We ran DFT (LDA) on a neutral Be-on-Ag antisite in BeAgGaS3 (P-1) (36-atom cell) and found that its computed largest energy gap near the Fermi level is 0.982 eV and its computed ε(lowest unoccupied) − ε(highest occupied) is 0.000 eV.
When P substituting for O (next to 1 W) in WO3 (P4/nmm) (under -0.8% of biaxial strain in the (001) plane, 1 in 24) is calculated with DFT-r2SCAN (remark: doubtful: the moment doesn't fit the electron count, so bands are partly filled on this k-mesh), the computed largest energy gap near the Fermi level is 0.441 eV and the computed ε(lowest unoccupied) − ε(highest occupied) is 0.000 eV. In the lab, WO3 (P21/c) shows a band gap of 2.7 eV (n-type).
We ran DFT-PBE on a lead atom occupying a lithium lattice site (Pb_{Li}) in ferroelectric LiNbO3 (1 in 8) and found that its computed largest energy gap near the Fermi level is 2.064 eV and its computed ε(lowest unoccupied) − ε(highest occupied) is 0.000 eV. Experiment gives undoped LiNbO3 (R3c) an optical gap of 3.7 eV (298 K).
When Al8Se5S3 (P3m1) is calculated with PBE0@PBE, the computed largest energy gap near the Fermi level is 2.607 eV and the computed ε(lowest unoccupied) − ε(highest occupied) is 2.607 eV.
We ran r²SCAN0 on a neutral oxygen vacancy defect (Vac_{O}) (site 2 of 2) in Rh2O3(II)-type Al2O3 (40-atom cell) and found that its computed largest energy gap near the Fermi level is 5.634 eV and its computed ε(lowest unoccupied) − ε(highest occupied) is 5.634 eV. Experimentally, undoped Al2O3 (hR10, R-3c) has a band gap of 8.7 eV (ceramic, >99% purity).
When a neutral Se vacancy (site 5 of 5) in Zn6SSe5 (P3m1) (36-atom cell) is calculated with HSE06@PBE, the computed largest energy gap near the Fermi level is 2.475 eV and the computed ε(lowest unoccupied) − ε(highest occupied) is 2.475 eV.
When Zn2Sn3O8 (P63mc) is calculated with optB88-vdW, the computed largest energy gap near the Fermi level is 1.407 eV and the computed ε(lowest unoccupied) − ε(highest occupied) is 1.407 eV.
When SnC (P63mc, No. 186) is calculated with vdW-DF-cx, the computed largest energy gap near the Fermi level is 1.003 eV and the computed ε(lowest unoccupied) − ε(highest occupied) is 1.003 eV.
We ran DFT (LDA) on ordered Ge0.25Si0.75 (C2/m, No. 12) and found that its computed largest energy gap near the Fermi level is 0.414 eV and its computed ε(lowest unoccupied) − ε(highest occupied) is 0.414 eV.
When a zinc atom occupying a gallium lattice site (Zn_{Ga}) in ordered Al1.5Ga0.5O3 (R3, No. 146) (1 in 4) is calculated with r²SCAN0, the computed largest energy gap near the Fermi level is 6.721 eV, the computed ε(lowest unoccupied) − ε(highest occupied) is 0.000 eV, the net magnetic moment of the simulation cell (spin only) is 1 μ_B and the largest atomic spin magnetic moment is 0.120 μ_B. When Al1.5Ga0.5O3 (alloy, R-3c) is measured, the band gap is 7.88 eV (film, XPS energy-loss onset).
We ran DFT-HSE06 on Al substituting for Si (site 6 of 6) in SiC (Cm) (1 in 12) and found that its computed largest energy gap near the Fermi level is 0.967 eV and its computed ε(lowest unoccupied) − ε(highest occupied) is 0.000 eV. When undoped SiC (α (wurtzite), P63mc) is measured, the band gap is 3.3 eV (indirect).
We ran PBEsol+D3(BJ) on a bismuth atom occupying a germanium lattice site (Bi_{Ge}) in GeSi2O6 (C2, No. 5) (1 in 4) and found that its computed largest energy gap near the Fermi level is 3.171 eV and its computed ε(lowest unoccupied) − ε(highest occupied) is 0.424 eV.
We ran PBE+rVV10L on GeSi2 (P-3m1, No. 164) and found that its computed largest energy gap near the Fermi level is 0.337 eV and its computed ε(lowest unoccupied) − ε(highest occupied) is 0.337 eV.
When Sc4SnO8 (C2/m) is calculated with DFT-HSE06, the computed largest energy gap near the Fermi level is 5.172 eV and the computed ε(lowest unoccupied) − ε(highest occupied) is 5.172 eV.
We ran HSE06@PBE on ordered WS1.5Se0.5 (P3m1, No. 156) and found that its computed largest energy gap near the Fermi level is 1.370 eV and its computed ε(lowest unoccupied) − ε(highest occupied) is 1.370 eV.
We ran MS2 on a neutral tin vacancy defect (Vac_{Sn}) in half-Heusler TiPtSn (F-43m, No. 216) (24-atom cell) and found that its computed largest energy gap near the Fermi level is 0.373 eV and its computed ε(lowest unoccupied) − ε(highest occupied) is 0.000 eV.
When MgSiO3 (R3c, No. 161) is calculated with PBE0, the computed largest energy gap near the Fermi level is 8.282 eV and the computed ε(lowest unoccupied) − ε(highest occupied) is 8.282 eV. Experimentally, MgSiO3 (enstatite, Pbca) has a band gap of 8.8 eV (300 K, normal-incidence specular reflectance).
We ran HSE06@PBE on an aluminum atom occupying a germanium lattice site (Al_{Ge}) (site 2 of 2) in ordered Ge0.75Si0.25O2 (C2, No. 5) (1 in 6) and found that its computed largest energy gap near the Fermi level is 5.045 eV, its computed ε(lowest unoccupied) − ε(highest occupied) is 0.576 eV, its net magnetic moment of the simulation cell (spin only) is 1 μ_B and its largest atomic spin magnetic moment is 0.129 μ_B.
We ran DFT-PBEsol on a thallium atom occupying a cadmium lattice site (Tl_{Cd}) in CdGeP2 chalcopyrite (1 in 8) and found that its computed largest energy gap near the Fermi level is 0.473 eV and its computed ε(lowest unoccupied) − ε(highest occupied) is 0.000 eV. Experiment gives undoped CdGeP2 (I-42d) a band gap of 1.8 eV.
We ran DFT-PBEsol on Mn substituting for Cd in zinc-blende CdTe (F-43m) (1 in 16) and found that its computed largest energy gap near the Fermi level is 0.575 eV and its computed ε(lowest unoccupied) − ε(highest occupied) is 0.575 eV. Experiment gives undoped CdTe (cubic, F-43m) a band gap of 1.44 eV (direct).
When the neutral oxygen interstitial (O_{i}) in rock salt PbSe (32-atom cell) is calculated with HSEsol, the computed largest energy gap near the Fermi level is 0.779 eV and the computed ε(lowest unoccupied) − ε(highest occupied) is 0.779 eV. Experimentally, undoped PbSe (NaCl type, Fm-3m) has a band gap of 0.26 eV (at L).
When an arsenic atom occupying a selenium lattice site (As_{Se}) (site 2 of 3) in Sn2PtSSe5 (Cm, No. 8) (6.67% As) is calculated with PBE+D3(BJ), the computed largest energy gap near the Fermi level is 0.280 eV and the computed ε(lowest unoccupied) − ε(highest occupied) is 0.000 eV.
When a neutral oxygen vacancy defect (Vac_{O}) (next to 1 Ge and 2 Ti) in GeTiO4 (Cmmm, No. 65) (24-atom cell) is calculated with DFT-HSE06, the computed largest energy gap near the Fermi level is 2.307 eV and the computed ε(lowest unoccupied) − ε(highest occupied) is 2.307 eV.
We ran DFT-HSE06 on Sb substituting for Pb in PbSi2N4 (I-42d) (1 in 4) (remark: doubtful: the moment doesn't fit the electron count, so bands are partly filled on this k-mesh) and found that its computed largest energy gap near the Fermi level is 1.043 eV, its computed ε(lowest unoccupied) − ε(highest occupied) is 0.000 eV, its net magnetic moment of the simulation cell (spin only) is 0.748 μ_B and its largest atomic spin magnetic moment is 0.114 μ_B.